Calculated properties

compound & space group & system & observed & theory & result \\
\hline
pyrochlore lutetium stannate & - & - & - & HSE & calculated minimum direct band gap 4.40 eV \\
Mg3SiPo(0001) surface & #166 & - & - & r²SCAN+rVV10 & E_surf 0.12 J m-2 \\
Ti3Au4C2 & #164 & - & - & r²SCAN & theoretical density 12.23 g/cm³; E_hull (compound itself excluded from the hull) 0 meV per atom; cohesive energy per atom 5.38 eV per atom; DOS at the Fermi level 0.32 per eV per atom \\
Bi2Si4O11 & #1 & - & - & r²SCAN & V/N 18.1 Å^3/atom \\
Ag3Po2 & P21/m & - & - & r²SCAN & V/N 26.6 Å^3/atom \\
Sc2B3C & #63 & - & - & r²SCAN & enthalpy of formation -0.74 eV per atom \\
Sr3P2 & Ia-3 & - & - & HSE & calculated minimum direct band gap 2.05 eV \\
Y2Ni2O7 & #227 & - & - & r²SCAN+U+rVV10 & enthalpy of formation -2.22 eV per atom \\
LiCo2Ni2 & #164 & - & - & r²SCAN & calculated energy band gap 0.00 eV \\
Pt3Ga2GeSi3(031) surface & #59 & - & - & r²SCAN & E_surf 0.96 J m-2 \\
SrMgCdP2 & P21/m & - & - & GGA-PBEsol & shallow-donor binding energy in the hydrogenic effective-mass approximation 38.8 meV; aB* of a hydrogen-like donor 10.2 Å; static relative permittivity εr screening a point charge 16.6 \\
MgBeAl2Si2N6 & #8 & Na interstitial & - & r²SCAN, against HSE06's band edges & donor ionization energy ΔED from the conduction band edge 0.84 eV; depth ΔE of the deepest defect level from the closer of Ec and Ev 0.84 eV; acceptor level above the VBM 5.13 eV \\
TaPt3 & #59 & - & TaPt3 (P21/m): volume = 15.35 Å³/atom (diffraction) & r²SCAN & V/N 15.6 Å^3/atom \\
Ca11ZrC24 & #2 & - & - & r²SCAN & V/N 15.5 Å^3/atom \\
Mn2Co3Ge & P-3m1 & - & - & r²SCAN & V/N 11.5 Å^3/atom \\
Ag16Cd7PdSi8Se24S8 & #8 & - & - & r²SCAN & VB1–VB2 splitting at the VBM 0.17 eV; minimum energy spacing between the highest and second-highest valence bands near the band edge 0.07 eV; splitting between the spin-up and spin-down valence band maxima 0.00 eV \\
GaTi15O32 & C2 & - & - & r²SCAN & theoretical density 4.39 g/cm³; E_hull (compound itself excluded from the hull) 37 meV per atom; cohesive energy per atom 6.59 eV per atom; DOS at the Fermi level 0.21 per eV per atom \\
Ca4Al6S13 & I-43m & - & - & r²SCAN & bulk modulus 47 GPa \\
parawollastonite (calcium metasilicate) & - & - & CaSiO3 (perovskite, Pm-3m): bulk modulus = 246 GPa (third-order Birch-Murnaghan fit, X-ray diffraction compression) & r²SCAN & bulk modulus 103 GPa \\
LiPaO3 & #63 & - & - & r²SCAN & theoretical density 8.26 g/cm³; E_hull (compound itself excluded from the hull) -37 meV per atom; cohesive energy per atom 6.71 eV per atom \\
Cd2TeS & #160 & - & - & r²SCAN+rVV10 & bulk modulus 50 GPa \\
Bi9Sc6Ga8IrO36 & #3 & - & - & HSE & calculated energy band gap 2.62 eV \\
MnP-type PtGe & Pnma & - & formation enthalpy = -91 kJ/mol (by direct synthesis calorimetry) & r²SCAN & enthalpy of formation -0.47 eV per atom \\
Sr2RuMoO8 & #82 & - & - & r²SCAN, with faces that a learned potential relaxed and DFT didn't & formation energy of a 5 nm nanoparticle from MLIP-relaxed slabs (no DFT relaxation) -2.213 eV per atom \\
SiBAsO6 & #4 & - & - & r²SCAN+rVV10, without spin-orbit coupling, over all directions & electron effective mass m* 0.82 mₑ \\
RbAlTiO4 & #2 & - & - & r²SCAN+rVV10 & modulus of rigidity 39 GPa; E 104 GPa \\
Nb3Ag & P4/nmm & - & - & r²SCAN & theoretical density 8.96 g/cm³; E_hull (compound itself excluded from the hull) 54 meV per atom; cohesive energy per atom 5.49 eV per atom; DOS at the Fermi level 0.94 per eV per atom \\
KNbS2 & #194 & - & - & r²SCAN & bulk modulus 78 GPa \\
Mg3Ga2Te4O18 & #155 & - & - & HSE & calculated energy band gap 3.89 eV \\
YNiGa & #62 & - & - & r²SCAN & modulus of rigidity 30 GPa; E 83 GPa \\
TeO3 (tellurium trioxide) & #227 & - & TeO3 (VF3-type rhombohedral (phase I, beta-TeO3), R-3c): band gap = 3.25 eV (powder) & HSE & calculated energy band gap 2.21 eV \\
ReSi (rhenium monosilicide) & #198 & - & - & r²SCAN & average formation energy E_f for a vacancy set 1.51 eV \\